Calculated properties

Q: What does r2SCAN give for Ti4BC (#74) (16 GPa)?
A: The density of states within about 0.4 eV of the Fermi level is 0.624 states/eV per atom.

Task: estimate the PBEsol result for iron antimonate (#109) (biaxially strained by +2.4% in the (001) plane).
Answer: energy relative to the unstrained cell 10.74 meV/atom and mean in-plane stress, positive in tension 6.251 GPa

Task: estimate the r2SCAN+D3(BJ) result for C2H6Cl5TaTe (#36) (2 GPa).
Answer: volume 16 Å³/atom
As measured, C2H6Cl5TaTe (Cmc21) at ambient pressure has a volume of 17.25 Å³/atom (100 K, diffraction).

Q: What does r2SCAN give for Ti4ZnSiC2 (#187)?
A: The formation energy is -0.8 eV/atom.

Task: estimate the r2SCAN result for TaGeAs (#129).
Answer: volume 17 Å³/atom

Q: What does HSE06 give for NbMo2Ge2Si4 (#42)?
A: The volume is 14 Å³/atom.

Q: What does TM give for Ga3Al5P7As (#160) (biaxially strained by +0.75% in the (0001) plane)?
A: The calculated band gap is 1.5 eV.

Q: What does PBEsol give for lithium bismuthate (#161) (using the LiNbO3 cell parameters) (remark: doubtful)?
A: The static dielectric constant is 15.

Q: What does SG4 give for Sn2HfS4Se2 (C2/m)?
A: The calculated band gap is 0.3 eV.

Q: What does LDA give for Cd8S6TeSe (Pm) (remark: doubtful: it includes the strain energy of another functional's geometry)?
A: The formation energy is -0.6 eV/atom.

Q: What does PBEsol give for Co3Au3Ag2 (#6)?
A: The density is 13.82 g/cm³, the mean distance to the nearest neighbour is 2.598 Å, the lattice constant a is 4.814 Å, the lattice constant b is 4.475 Å, the lattice constant c is 5.493 Å and the β of the conventional cell is 92.90 °.

Q: What does MACE-MPA-0+D3(BJ) (machine-learned potential) give for BaPbHgO2I2 (#8)?
A: The lowest optical phonon at the zone centre (negative if imaginary) is 42.00 cm⁻¹.

Q: What does PET-OMat-S (machine-learned potential) give for OsCuC5N6O (#107)?
A: The volume is 22 Å³/atom.

Task: estimate the RS-DDH result for C10H8As3O6V (#5).
Answer: calculated smallest direct gap 3.539 eV

Task: estimate the HLE16 result for C6N6O3 (#4) (2 GPa).
Answer: calculated band gap 2.8 eV

Task: estimate the PET-OMat-S (machine-learned potential) result for CrTi5HfN7 (#160) (remark: without LO-TO splitting).
Answer: highest zone-center phonon 576 cm-1

Q: What does vdW-DF-C09 give for GePtS2Te2 (#164)?
A: The formation energy is -0.4 eV/atom.

Task: estimate the vdW-DF-cx result for Cd2ZnSSe2 (Cmc21) (+2.4% uniaxial strain along [100]).
Answer: hole mass (harmonic mean over directions) 0.274 m_e

Q: What does LDA give for In3ScO6 (#148)?
A: The electron effective mass is 0.25 m_e.

Task: estimate the v2-sregTM result for Ca2N2Br (#15) (biaxially strained by +0.5% in the (010) plane) (remark: doubtful: the average over energy may be far from the value at the Fermi level itself, and can even change the other way).
Answer: density of states within about 0.2 eV of the Fermi level 0.394 states/eV per atom

Q: What does PET-OMAD-S (machine-learned potential) give for NiAs-type magnesium sulfide?
A: The shear modulus (Hill average) is 42.38 GPa, the Young's modulus (Hill average) is 105.0 GPa, the energy relative to the P63mc structure is -48.34 meV/atom, the Poisson's ratio (Hill average) is 0.239, the longitudinal speed of sound in a polycrystal is 6.795 km/s and the transverse speed of sound in a polycrystal is 3.981 km/s.

Q: What does optPBE-vdW give for Zr3S3Se2Te (P3m1) (on the lattice of Ti3S3Se2Te)?
A: The density of states within about 0.2 eV of the Fermi level is 0.602 states/eV per atom.

Q: What does LAK give for anticotunnite lithium oxide (4 GPa)?
A: The calculated smallest direct gap is 7.676 eV.

Q: What does MACE-MPA-0 (machine-learned potential) give for BaSr2CdTe4 (#10)?
A: The shear modulus (Hill average) is 8.10 GPa, the Young's modulus (Hill average) is 22.46 GPa, the Poisson's ratio (Hill average) is 0.386, the longitudinal speed of sound in a polycrystal is 2.898 km/s, the transverse speed of sound in a polycrystal is 1.249 km/s and the elastic Debye temperature is 125.7 K.

Q: What does HSE06 give for SrCaZnP2 (#36)?
A: The formation energy is -1.1 eV/atom.

Task: estimate the TASK result for VCo6Ge (#123) (biaxially strained by -1.5% in the (001) plane) (remark: doubtful).
Answer: density of states within about 0.2 eV of the Fermi level 1.093 states/eV per atom, spin polarisation near the Fermi level -68.28 % and largest spin moment on one atom 1.696 μB

Q: What does PBE0 give for strontium zirconate (#62) (biaxially strained by +2% in the (100) plane)?
A: The calculated smallest direct gap is 5.918 eV.

Task: estimate the r2SCAN result for Np (P4/nmm) (+2% biaxial strain in the (001) plane).
Answer: strain normal to the (001) plane -1.831 %

Task: estimate the PBEsol result for VCrFe4Pt18 (I4/mmm) (-0.8% biaxial strain in the (001) plane) (remark: not the ground state).
Answer: volume 14 Å³/atom

Task: estimate the HSE12 result for Co2Ru4Ni6Cu3 (C2/m) (-1.5% uniaxial strain along [010]).
Answer: density of states within about 0.4 eV of the Fermi level 0.350 states/eV per atom, spin polarisation near the Fermi level 2.69 % and largest spin moment on one atom 2.416 μB

Q: What does PBEsol give for Sc2ZnSb4 (#115) (biaxially strained by +1.6% in the (001) plane)?
A: The mean in-plane stress, positive in tension is 1.533 GPa.

Task: estimate the r2SCAN result for Ni5GaP (P4/mmm) (+2% biaxial strain in the (100) plane).
Answer: lattice constant c 6.283 Å, density 8.148 g/cm³, mean distance to the nearest neighbour 2.308 Å, shortest distance from Ni to its first shell of neighbours 2.202 Å, longest distance from Ni to its first shell of neighbours 2.578 Å and strain normal to the (100) plane -1.975 %